Compound  Space group  Method  Result  experimental value
LiF  -  DFT-PBE  calculated lowest direct bandgap 8.83 eV  band gap = 13.6 eV (NaCl structure)
CaMn2Cl6  C2/m, no. 12  r2SCAN+rVV10  net magnetization 0.00 Bohr magnetons per atom  -
3R-ZrCl2  -  r2SCAN+D3  heat of formation -2.02 eV per atom  ZrCl2 (phase not stated): formation enthalpy = -502 kJ/mol, or -1.734 eV/atom (298.15 K)
In2Te3  I-4  r2SCAN+rVV10  cell volume per atom 38.4 Å³/atom  In2Te3 (F-43m): volume = 35.18 Å³/atom (diffraction)
NaCr2O5  C2/c, no. 15  r2SCAN+U  cell volume per atom 11.6 Å³/atom  -
NaTl2SbTe4  I-42m, no. 121  r2SCAN+rVV10  heat of formation -0.36 eV per atom  -
CsH2PO4  Fdd2  DFT (r2SCAN)  high-frequency dielectric constant ε∞ (r2SCAN) 2.30  -
Si(OH)4  I41/a, no. 88  DD-r2SCANH  difference between the lowest direct and fundamental band gaps (E_dir − Eg) in DD-r2SCANH 0.17 eV  -
NaLi3(SO4)2  P-3, no. 147  hybrid DFT (HSE06)  cell volume per atom 10.7 Å³/atom  -
LaGeI  P4/nmm, no. 129  r2SCAN+rVV10  heat of formation -1.20 eV per atom  -
Ta10W6PdSe2  I4/mmm, no. 139  DFT (r2SCAN)  calculated electronic band gap 0.00 eV  -
UNiRuSi2  P4/nmm, no. 129  DFT (r2SCAN)  largest atomic magnetic moment 2.21 μ_B; net magnetization 0.00 T; abs(P(EF)) 0.0 %; energy of the lowest non-ferromagnetic order relative to the ferromagnetic state -37.6 meV per magnetic atom  -